ErAgS2 (I41md); r²SCAN; N(E) within ~0.2 eV of EF: 1.158 states/eV per atom; electron spin polarization in an energy window around EF: -93.80 %; largest local magnetic moment (spin contribution): 2.890 μ_B
spinel magnesium orthogermanate; SevenNet-0 (machine-learned potential); speed of sound (longitudinal, polycrystalline): 8.085 km/s; polycrystalline transverse sound velocity: 4.581 km/s; Debye characteristic temperature from elastic data: 694.9 K [experiment: longitudinal speed of sound 8.54 km/s (spinel, polycrystal), transverse speed of sound 4.9 km/s (spinel, polycrystal)]
MnPt6Zn (P4/mmm); r²SCAN; magnetization M: 0.54 μB per atom
orthorhombic CoNi₇B₄ (Amm2), uniaxial strain ∥ [001]: +2%; r²SCAN; magnetization M: 0.12 μB per atom
double perovskite LiLa₂RuO₆, (001) in-plane biaxial strain of +1.2%; GGA-PBEsol; cell volume per atom: 12.2 Å³/atom [experiment: unstrained LiLa2RuO6 (P21/c): volume 12.20 Å³/atom (diffraction)]
SrSe2 (C2/c); r²SCAN; Debye characteristic temperature from elastic data: 210.8 K
rhombohedral MgLa₂SnO₆ (R3̄); LDA; cell volume per atom: 12.4 Å³/atom
CdBe7S5Se3 (P3m1); DD-r2SCANH; strong-absorption onset (α = 10 μm⁻¹): 5.539 eV; spectral reflectance at 589 nm: 15.37 %; index of refraction at 589 nm: 2.290; extinction coefficient at 589 nm: 0.000; index of refraction at 193 nm: 3.274; extinction coefficient at 193 nm: 0.358
hexagonal PdCo₃ (P6₃/mmc), 120° spin configuration; HSE (remark: doubtful); energy relative to the state initialized with parallel spins: 324.1 meV per Co atom
KBaP (F-43m); SCAN; enthalpy of formation: -0.86 eV/atom
rhombohedral Ti₂CrN (R3m); MACE-MPA-0 (machine-learned potential); enthalpy of formation: -0.74 eV/atom
hexagonal SmZn₅ (P6/mmm); GGA-PBEsol; cell volume per atom: 17.0 Å³/atom [experiment: volume 17.68 Å³/atom (diffraction)]